At the HSE06 level, orthorhombic LaWN3 [Pmc21] shows a theoretical least direct gap of 1.94 eV, a theoretical band gap with spin-orbit coupling of 1.15 eV and a theoretical least direct gap with spin-orbit coupling of 1.92 eV. Experiment gives LaWN3 (R3c) a smallest direct gap of 2.2 eV (powder) and a band gap of 1.2 eV (powder).
According to r2SCAN, CaAg2Au [Cmcm] has a mean Bader charge (Ca) of 1.44 e, a mean Bader charge (Ag) of -0.32 e and a mean Bader charge (Au) of -0.81 e.
At the r2SCAN level, trigonal La3Ni2Rh2As4 [P-3m1] shows an interband ε2 (3 eV) of 10 and an interband ε2 (5 eV) of 7.9.
At the r2SCAN level, tetragonal Sc2Cu4As5 [I4/mmm] shows a nearest neighbours (Cu–As) of 2.47 Å, a nearest neighbours (As–As) of 2.67 Å and a nearest neighbours (Sc–As) of 2.84 Å.
At the r2SCAN+rVV10 level, monoclinic Eu(OH)2I [P21/m] shows a nearest neighbours (O–H) of 0.97 Å, a nearest neighbours (Eu–O) of 2.38 Å and a nearest neighbours (H–I) of 2.82 Å.
According to r2SCAN, orthorhombic ScIrAl [Pnma] has a quadrupole coupling size (Al) of 9.26 MHz and a highest NQR line (Al) of 2.76 MHz.
According to r2SCAN, tetragonal Ca2MgPt4Ge3 [P-4m2] has an interband ε2 (3 eV) of 7.4 and an interband ε2 (5 eV) of 6.2.
According to r2SCAN, orthorhombic Mg6Ir5In [Cmmm] has a mean Bader charge (Mg) of 1.61 e, a mean Bader charge (Ir) of -1.88 e and a mean Bader charge (In) of -0.27 e.
According to r2SCAN, tetragonal NaLiNiH4 [I4mm] has a formation energy of -0.29 eV/atom.
At the r2SCAN level, Sr2Ir2Ga3 [C2/m] shows a width of hyperbolic range of 0.00 eV and a mean interband ε2 from 800 to 2500 nm of 33.
According to r2SCAN+rVV10 shifted to the HSE06 gap, monoclinic Rb2LaCeTe4 [P2/m] has a theoretical onset above band gap of 1.00 eV, an onset of direct absorption at 10 per μm of 3.68 eV, a direct absorption at 589 nm of 0.00 per μm and an efficiency of an ideal solar cell 0.5 μm thick by direct absorption of 5.0 %.
According to r2SCAN shifted to the HSE06 gap, Tl2CdZnF6 [P4/mmm] has a refractive index at long wavelengths of 1.78, an electronic permittivity of 3.18, a refractive index at 589 nm of 1.82, a birefringence at long wavelengths of 0.003, a birefringence at 589 nm of 0.004 and a Abbe number of 34.
At the HSE06 level, CaRhF6 [R-3] shows a theoretical least direct gap of 2.36 eV.
At the r2SCAN level, orthorhombic Pd8In2Sn [Immm] shows a plasma frequency of 5.50 eV, a rms Fermi velocity of 7.94 ×10⁵ m/s, a resistivity times mean free path of 13.2 ×10⁻¹⁶ Ω m², a lowest plasma frequency of 5.14 eV, a highest plasma frequency of 6.13 eV and a resistivity times mean free path along best axis of 10.9 ×10⁻¹⁶ Ω m².
According to r2SCAN, monoclinic Rb3RhF7 [Cm] has an electron mass (along b) of 22 m_e and an electron mass (at 19° from [101]) of 49 m_e.
At the r2SCAN+U level, trigonal Sr3Fe2VO9 [P-3m1] shows a formation energy of -2.52 eV/atom.
At the r2SCAN+rVV10 level, trigonal La3SeS2 [P-3m1] shows a mean interband ε2 from 800 to 2500 nm of 6.4.
According to r2SCAN+rVV10, monoclinic C6H2F4 [C2/c] has a distance to the next valence band of 0.05 eV.
According to r2SCAN, MoRu3 [Pmm2] has a plasma frequency of 6.73 eV, a rms Fermi velocity of 5.09 ×10⁵ m/s, a resistivity times mean free path of 6.08 ×10⁻¹⁶ Ω m², a lowest plasma frequency of 6.15 eV, a highest plasma frequency of 7.42 eV and a resistivity times mean free path along best axis of 5.04 ×10⁻¹⁶ Ω m².
At the r2SCAN level, orthorhombic Ti5Ta5Si6 [Amm2] shows a mean interband ε2 from 800 to 2500 nm of 36.
According to r2SCAN, monoclinic Na6HF5 [C2/m] has a bulk over shear modulus of 1.47, a longitudinal sound speed of 5.89 km/s, a transverse sound speed of 3.52 km/s, a mean sound speed of 3.90 km/s, a Debye temperature of 502 K and a minimum lattice thermal conductivity of 1.3 W/(m K).
At the r2SCAN level, Sc2AuSi2 [P4/mbm] shows an interband ε2 (0.5 eV) of 24, an interband ε2 (0.75 eV) of 25, an interband ε2 (1 eV) of 23, an interband ε2 (1.25 eV) of 24, an interband ε2 (1.5 eV) of 21 and an interband ε2 (2 eV) of 18.
At the r2SCAN level, triclinic Au7Sn5 [P-1] shows a mean Bader charge (Au) of -0.50 e and a mean Bader charge (Sn) of 0.70 e.
According to r2SCAN, monoclinic ScTa2C2 [C2/c] (remark: metallic, and in good metals electrons carry most of the heat) has a bulk over shear modulus of 1.94, a longitudinal sound speed of 5.71 km/s, a transverse sound speed of 3.15 km/s, a mean sound speed of 3.51 km/s, a Debye temperature of 438 K and a minimum lattice thermal conductivity of 1.2 W/(m K).
According to r2SCAN+rVV10, KBi [P21/c] has a mean electron effective mass of 0.67 m_e.
At the r2SCAN+U level, tetragonal LiGaV4O8 [I-4] shows an electrons per atom (filled shells, Ga 4s) of 0.5, a band centre from the valence band top (filled shells, Ga 4s) of -7.86 eV, an electrons per atom (filled shells, Ga 4p) of 0.7, a band centre from the valence band top (filled shells, Ga 4p) of -6.07 eV, an electrons per atom (filled shells, V 3d) of 3.1 and a band centre from the valence band top (filled shells, V 3d) of -2.44 eV.
According to r2SCAN, orthorhombic LaMg6Cu6 [Immm] has a mean Bader charge (La) of 1.05 e, a mean Bader charge (Mg) of 1.37 e and a mean Bader charge (Cu) of -1.52 e.
At the r2SCAN level, tetragonal Ba2Mg4AgIn3 [P-4m2] shows a plasma frequency of 3.63 eV, a rms Fermi velocity of 5.47 ×10⁵ m/s, a resistivity times mean free path of 21.8 ×10⁻¹⁶ Ω m², a lowest plasma frequency of 2.48 eV, a highest plasma frequency of 4.08 eV and a resistivity times mean free path along best axis of 17.6 ×10⁻¹⁶ Ω m².
According to r2SCAN+rVV10, trigonal Ba2Ni3 [P-3m1] has a log moment slope with log volume of 0.25 and a hydrostatic bulk modulus of 28.6 GPa.
According to r2SCAN, InCr5Se8 [Cm] has an other spins edge below the valence band top of 0.28 eV and an other spins edge above the conduction band bottom of 0.69 eV.
According to r2SCAN, monoclinic BaMg3Ag [P21/m] has a unscreened plasma energy of free electrons of 3.65 eV, a least unscreened plasma energy over polarisations of 3.59 eV, a lowest plasmon of 9.11 eV, a plasmonic quality −ε1/ε2 at 633 nm of 0.86, a sunlight absorbed by an opaque piece of 29 % and a daylight through a 10 nm film of 31 %.
According to r2SCAN, orthorhombic AgGa3 [Pmm2] has a mean Bader charge (Ag) of -0.17 e and a mean Bader charge (Ga) of 0.06 e.